First-principles data

Rh3CoGa2 (P2/m, monoclinic) / HSE06 / magnetic moment 0.5 μ_B/atom
Cr3Si-type Nb3Si, (001)-plane biaxial strain: +1% / PET-OMAD-S (machine-learned potential) / V/N 16 Å³ per atom [expt.: unstrained Nb3Si (Pm-3m): volume 18.79 Å³/atom (diffraction)]
YCu4Ag (F-43m, cubic) / vdW-DF3-opt1 / heat of formation -0.3 eV atom⁻¹
SrCaSb4 (P-1), +1% biaxial strain in the (001) plane / r²SCAN (remark: doubtful: two programs disagree under PBEsol) / d_max from Ca to its first coordination shell 4.203 Å
La4PAsSb2 (P2/m, monoclinic) / r²SCAN / V/N 32 Å³ per atom
InGa4PAs4 (R3m, rhombohedral), at 1 GPa / PET-OMat-S+D3(BJ) (machine-learned potential) (remark: without LO-TO splitting) / top zone-centre optical mode 360 1/cm
ZrPb2 (P21/m, monoclinic) / LDA / theoretical band-gap energy 0.0 eV
Al3P2As (I-4m2), +0.5% biaxial strain in the (001) plane / Hartree-Fock / strain energy per atom 0.265 meV per atom / mean in-plane stress (negative in compression) 0.790 GPa
BaCu2Te2 (I4/mmm, tetragonal) / PBEsol (remark: without LO-TO splitting) / top zone-centre optical mode 143 1/cm
KSnH (P21/m, monoclinic) / PBEsol+SOC / theoretical band-gap energy 0.4 eV
HfB (Cmcm, orthorhombic) / r²SCAN / density of states N(E) averaged over approximately EF ± 0.2 eV 0.425 states/eV per atom / Fermi velocity averaged over the Fermi surface 5.141 10⁵ m/s / free-carrier plasma energy averaged over all directions 5.098 eV / mean ρ0 × λ over crystal directions 11.34 10⁻¹⁶ Ω m²
LaYCN2O2 (P3m1), at 10 GPa / HISS+SOC / theoretical Eg^dir 5.780 eV
SrAg3Al2 (P6/mmm, hexagonal) / SCAN+rVV10 / V/N 20 Å³ per atom
MgY2Cu (P4mm) / vdW-DF / density of states N(E) averaged over approximately EF ± 0.2 eV 1.303 states/eV per atom / Fermi velocity averaged over the Fermi surface 2.964 10⁵ m/s
AgCu2I4 (I-4, tetragonal) / HSE06 / theoretical band-gap energy 0.0 eV
VCo3Al2 (P4/mmm, tetragonal), ε_[001] = -1.2%, uniaxial / PBEsol / density of states N(E) averaged over approximately EF ± 0.2 eV 0.758 states/eV per atom / spin polarisation near the Fermi level 68.19 % / maximum local spin moment 0.691 μB / strain energy per atom 0.936 meV per atom / uniaxial stress (tension positive) -1.905 GPa
LaGaAl (Amm2, orthorhombic) / LAK (remark: doubtful: it includes the strain energy of another functional's geometry) / heat of formation -0.7 eV atom⁻¹
PtAuAg2 (P4mm, tetragonal) / MS0 / theoretical band-gap energy 0.0 eV
beta-cristobalite-type GeO2 (I-42d, tetragonal), (001)-plane biaxial strain: +3% / WC / strain energy per atom 2.366 meV per atom / mean in-plane stress (negative in compression) 1.049 GPa
CdIn4Bi4S (R3m, rhombohedral) / PET-OMAD-S (machine-learned potential) (remark: without LO-TO splitting) / top zone-centre optical mode 276 1/cm
LaTiAs (P4/nmm, tetragonal) / PBEsol (remark: without LO-TO splitting) / top zone-centre optical mode 295 1/cm
Mg4ZnO5 (I4/m, tetragonal), (100) plane strained biaxially by +1.5%, remaining dimensions unchanged / r²SCAN / theoretical Eg^dir 4.484 eV
YIn3O6 (R3, rhombohedral) / LDA (remark: doubtful: it includes the strain energy of another functional's geometry) / heat of formation -2.4 eV atom⁻¹
AuSbS2 (Pnma, orthorhombic) / SevenNet-0+D3(BJ) (machine-learned potential) (remark: without LO-TO splitting) / top zone-centre optical mode 320 1/cm
BaSbAs (P3m1, trigonal) / PBEsol / density of states N(E) averaged over approximately EF ± 0.2 eV 0.203 states/eV per atom / free-carrier plasma energy averaged over all directions 2.665 eV / intraband plasma frequency ωp (E ∥ ab) 3.157 eV / Drude plasma frequency for light polarized along c 1.174 eV / mean ρ0 × λ over crystal directions 55.47 10⁻¹⁶ Ω m² / ρλ figure of merit for basal-plane transport 40.69 10⁻¹⁶ Ω m²
Bi2STeF2 (P3m1, trigonal) / HSE06+D3 (remark: without LO-TO splitting) / top zone-centre optical mode 269 1/cm
Ga2Al2P3Sb (C2), at 1.5 GPa / HSE06 / lowest Γ-point phonon frequency excluding acoustic modes (imaginary reported as negative) 95.12 1/cm
Co4PtNi (P6/mmm), at 12 GPa / r²SCAN (remark: without LO-TO splitting) / top zone-centre optical mode 316 1/cm
NbVO5 (P21/m) / r²SCAN+D3(BJ)-ATM (remark: doubtful) / hole effective mass mh* harmonically averaged over directions 2.200 m_0
Tl3OI (Pm-3m, cubic) / HSE06 / heat of formation -0.4 eV atom⁻¹
CsHO (Cmc21, orthorhombic), (001)-plane biaxial strain: +3% / LDA / theoretical Eg^dir 3.658 eV
L12 TiIr3 (Pm-3m) / PET-OMAD-S (machine-learned potential) (remark: without LO-TO splitting) / top zone-centre optical mode 208 1/cm